Computed values

Q: What does MACE-MPA-0 (machine-learned potential) give for YCuIn (C2/m) (remark: without LO-TO splitting)?
A: The highest-frequency Γ mode without LO–TO splitting is 191 cm-1.

Q: What does r2SCAN give for IrMn2Sn (F-43m) (remark: not the ground state; without LO-TO splitting)?
A: The highest-frequency Γ mode without LO–TO splitting is 223 cm-1.

Task: estimate the HSE06 result for Li4RaSb2 (R-3m) (+0.5% equibiaxial strain in (0001)) (remark: without LO-TO splitting).
Answer: highest-frequency Γ mode without LO–TO splitting 354 cm-1

Q: What does PBEsol+D3(BJ) give for BS (P-3m1) (remark: without LO-TO splitting)?
A: The highest-frequency Γ mode without LO–TO splitting is 1047 cm-1.
In the lab, BS (rhombohedral layered r-BS, R-3m) shows a highest zone-centre phonon of 1041 cm⁻¹ (powder, Raman scattering).

Task: estimate the PBEsol result for Au2GeO3 (Cc) (remark: without LO-TO splitting).
Answer: highest-frequency Γ mode without LO–TO splitting 810 cm-1

Task: estimate the PBEsol result for AgCuY (I4mm) (remark: without LO-TO splitting).
Answer: highest-frequency Γ mode without LO–TO splitting 189 cm-1

Task: estimate the PBEsol result for Cu2Pt3 (P-3m1) (remark: without LO-TO splitting).
Answer: highest-frequency Γ mode without LO–TO splitting 246 cm-1

Q: What does HSE06 give for BaSr2SnC (P4/mmm) (remark: without LO-TO splitting)?
A: The highest-frequency Γ mode without LO–TO splitting is 383 cm-1.

Q: What does MACE-MPA-0+D3(BJ) (machine-learned potential) give for S3Se3TiZr2 (P1) (remark: without LO-TO splitting)?
A: The highest-frequency Γ mode without LO–TO splitting is 313 cm-1.

Task: estimate the PBEsol result for Ag3Cd2 (Immm) (remark: without LO-TO splitting).
Answer: highest-frequency Γ mode without LO–TO splitting 151 cm-1

Q: What does PBEsol give for Ga3Mg3Pt2Zn (P-62m) (remark: without LO-TO splitting)?
A: The highest-frequency Γ mode without LO–TO splitting is 281 cm-1.

Q: What does r2SCAN give for N3Ta2V (P-62c) (remark: without LO-TO splitting)?
A: The highest-frequency Γ mode without LO–TO splitting is 755 cm-1.

Task: estimate the PET-OMAD-S (machine-learned potential) result for AgAlS2 (P3m1) (remark: without LO-TO splitting).
Answer: highest-frequency Γ mode without LO–TO splitting 441 cm-1

Q: What does PBEsol give for CoPdNi4 (P3m1) (+2.4% uniaxial strain along [11-20]) (remark: without LO-TO splitting)?
A: The highest-frequency Γ mode without LO–TO splitting is 298 cm-1.

Q: What does r2SCAN give for FNa3Te (Pm-3m) (-0.8% equibiaxial strain in (001)) (remark: without LO-TO splitting)?
A: The highest-frequency Γ mode without LO–TO splitting is 259 cm-1.

Task: estimate the PBEsol result for AuY (P6_3/mmc) (remark: without LO-TO splitting).
Answer: highest-frequency Γ mode without LO–TO splitting 147 cm-1

Task: estimate the PBEsol result for Ca6S5Se (C2/m) (remark: without LO-TO splitting).
Answer: highest-frequency Γ mode without LO–TO splitting 274 cm-1

Q: What does PET-OMAD-S (machine-learned potential) give for AsAuSb (P3m1) (remark: without LO-TO splitting)?
A: The highest-frequency Γ mode without LO–TO splitting is 141 cm-1.

Q: What does GAM give for Be2STe (I-42d) (remark: without LO-TO splitting)?
A: The highest-frequency Γ mode without LO–TO splitting is 567 cm-1.

Q: What does PBEsol give for AlB2-type ZrB2 (P6/mmm) (+1.5% shear strain between [0001] and [1-100]) (remark: without LO-TO splitting)?
A: The highest-frequency Γ mode without LO–TO splitting is 784 cm-1.

Task: estimate the PET-MAD-S 1.6 (machine-learned potential) result for BaMgSe2 (R3m) (remark: without LO-TO splitting).
Answer: highest-frequency Γ mode without LO–TO splitting 260 cm-1

Q: What does r2SCAN give for Ir3Mo (P6_3/mmc) (-1.2% equibiaxial strain in (11-20)) (remark: without LO-TO splitting)?
A: The highest-frequency Γ mode without LO–TO splitting is 233 cm-1.

Q: What does PET-MAD-S 1.6 (machine-learned potential) give for CaAg2Ge2 (I4/mmm) (+2% uniaxial strain along [110]) (remark: without LO-TO splitting)?
A: The highest-frequency Γ mode without LO–TO splitting is 263 cm-1.

Task: estimate the HSE06+D3(BJ) result for CdO4Sn3 (Amm2) (+2% equibiaxial strain in (001)) (remark: without LO-TO splitting).
Answer: highest-frequency Γ mode without LO–TO splitting 511 cm-1

Task: estimate the r2SCAN result for AuBa2Cu (P6_3/mmc) (+1.5% uniaxial deformation along [1-100]) (remark: without LO-TO splitting).
Answer: highest-frequency Γ mode without LO–TO splitting 131 cm-1

Q: What does r2SCAN give for Ru2CoAl4 (R-3m) (+2% uniaxial strain along [11-20]) (remark: without LO-TO splitting)?
A: The highest-frequency Γ mode without LO–TO splitting is 356 cm-1.

Q: What does rVV10 give for Hf4S5Te3 (P3m1) (with the lattice vectors of Ti4S5Te3) (remark: without LO-TO splitting)?
A: The highest-frequency Γ mode without LO–TO splitting is 346 cm-1.

Task: estimate the r2SCAN result for AlMgZn (F-43m) (remark: without LO-TO splitting).
Answer: highest-frequency Γ mode without LO–TO splitting 249 cm-1

Q: What does AM05 give for P2Zn (Pna2_1) (remark: without LO-TO splitting)?
A: The highest-frequency Γ mode without LO–TO splitting is 470 cm-1.

Task: estimate the r2SCAN result for GeNi (P4/nmm) (with the lattice vectors of NiSi) (remark: without LO-TO splitting).
Answer: highest-frequency Γ mode without LO–TO splitting 338 cm-1

Q: What does PBEsol give for Al2Ga2S7Sr2Te (Cm) (+2.4% strain along [100], no Poisson relaxation) (remark: without LO-TO splitting)?
A: The highest-frequency Γ mode without LO–TO splitting is 453 cm-1.

Task: estimate the PBEsol result for B3CMn8 (P422) (remark: without LO-TO splitting).
Answer: highest-frequency Γ mode without LO–TO splitting 638 cm-1